Calculated properties

## GdBi11O12(CO3)(SO3)5(1 0 0) surface (P1)
DFT-r2SCAN results
γ_surf: 0.46 J/m^2

## TaRh6Tl5 (Cmmm)
DFT-r2SCAN results
enthalpy of formation: -0.04 eV/atom

## Ca2ZrO4 (Pbca)
DFT-r2SCAN results
atomic volume: 13.9 Å3/atom

## BaLaSbO (P4/nmm)
r2SCAN+rVV10 results
atomic volume: 28.7 Å3/atom

## MgSn3O7 (Cc)
HSEsol results
total magnetic moment per atom: 0.00 μ_B/atom

## ThIr2 (Fd-3m)
DFT-r2SCAN results
total magnetic moment per atom: 0.00 μ_B/atom

## Ir3Be2Si (P-3m1), interstitial H
DFT-r2SCAN results
binding energy of a single interstitial H atom: -1.22 eV
partial atomic volume of a single added H atom: 3.0 Å3
change in total magnetic moment of the cell on adding one H atom: 0.00 μ_B

## Ta2NbN3 (P-62m)
DFT-r2SCAN results
enthalpy of formation: -1.36 eV/atom

## CuMnVO4 (P-1)
r2SCAN+U results
atomic volume: 15.2 Å3/atom
measured: CuMnVO4 (Cmcm): volume 11.67 Å³/atom (293 K, diffraction)

## LiMnSe2 (P-3m1), (20-21) surface
DFT-r2SCAN results
E_vac − EF: 5.18 eV

## Cd2Al3S6 (I-43m)
r2SCAN+rVV10 results
modulus of rigidity: 14 GPa
E: 36 GPa

## Ba2SrBeO4 (P2_1/c)
r2SCAN+rVV10 results
B0: 83 GPa

## FeZr6Br12(0001) surface (R-3)
r2SCAN+rVV10 results
E_vac − EF: 3.59 eV

## Wadsley–Roth Nb9O21(PO4) (I-4)
DFT-r2SCAN results
density: 4.48 g/cm³
energy above the convex hull of competing phases: -8 meV atom⁻¹
energy of cohesion: 6.64 eV/atom

## La4Y2O9 (C2/m)
G0W0 from r2SCAN results
theoretical Eg,dir − Eg (G0W0, no excitonic effects): 0.21 eV

## FeIrO4 (Cmmm)
DFT-r2SCAN results
enthalpy of formation: -1.19 eV/atom

## ordered GeTe0.75Se0.25 (R3m)
r2SCAN+rVV10 results
density: 5.92 g/cm³
energy above the convex hull of competing phases: 47 meV atom⁻¹
energy of cohesion: 3.37 eV/atom

## NH4Rb4Mn2Cl9 (I-4m2)
r2SCAN+rVV10 results
remark: or more
maximum directional electron effective mass: 50 m_e
maximum eigenvalue of the hole effective-mass tensor: 50 m_e

## NaCa3GaAs2Te2 (P2_1/c)
DFT-HSE06 results
theoretical bandgap energy: 1.90 eV

## Ca2PaN3(1 3 -3) surface (C2/c)
DFT-r2SCAN results
γ_surf: 0.90 J/m^2

## Hf14Ge3N12 (P-6m2)
DFT-r2SCAN results
density: 12.84 g/cm³
energy above the convex hull of competing phases: 81 meV atom⁻¹
energy of cohesion: 7.06 eV/atom
density of states at the Fermi level: 0.29 per eV per atom

## Y4As2Se3 (C2/m)
DFT-r2SCAN results
atomic volume: 27.1 Å3/atom

## uranyl sulfate (P2_1/c)
DFT-HSE06 results
theoretical bandgap energy: 4.09 eV

## brannerite-type manganese metavanadate
r2SCAN+U results
atomic volume: 11.3 Å3/atom
measured: volume 11.39 Å³/atom (diffraction)